Computed values

PBE run on hexagonal In₂BN₃ (space group #186) finished: direction-averaged hole mass m_h (harmonic mean) = 0.143 m0
GW (G0W0@PBE) run on monoclinic SnGe₂Se₃ (space group #8) (remark: doubtful: the step to a band edge, which was taken from another method's bands, may not hold here) finished: computed energy band gap = 0.16 eV
SCAN run on hexagonal NiGe (space group #194) finished: density of states within about 0.2 eV of the Fermi energy = 0.471 states/eV per atom, average v_F = 7.064 10⁵ m/s
PBE0@PBE run on monoclinic SnSi₂O₆ (space group #5) finished: computed smallest valence-to-conduction band gap at the same k-point = 6.359 eV
PBE0@PBE run on trigonal SnHfSi₂O₈ (space group #156) finished: computed energy band gap = 5.57 eV
SevenNet-0 (machine-learned potential) run on tetragonal Ce₂RuAlO₆ (space group #123) finished: average volume per atom = 11.5 Å^3/atom
PBE run on chalcopyrite MgSiN₂, -1% axial strain in the [001] direction finished: m_e* = 0.43 m0
PBEsol run on β-GaN finished: average volume per atom = 11.4 Å^3/atom; vs expt.: GaN (P63mc): volume 11.52 Å³/atom (diffraction)
PBE run on rhombohedral GaAlO₃ (space group #148) finished: cell parameter a = 4.932 Å, c-axis length = 13.41 Å, crystallographic density D_x = 5.104 g/cm^3, ⟨d_NN⟩ = 1.899 Å, shortest center-to-vertex distance in the O coordination polyhedron = 1.890 Å, longest O bond length in the first coordination shell = 2.132 Å
LDA run on TaWSe₄, free-standing 2D crystal finished: density of states within about 0.2 eV of the Fermi energy = 0.570 states/eV per atom
PBE run on TiCrCo2B2 (space group P-62m) finished: total magnetic moment per atom = 0.17 μB/atom
MEAM (force field) run on orthorhombic MnCoNi₂ (space group #47), -3.6% [100] uniaxial strain, lateral dimensions fixed finished: strain energy = 15.45 meV/atom, longitudinal stress in uniaxial tension (+) or compression (−) = -12.92 GPa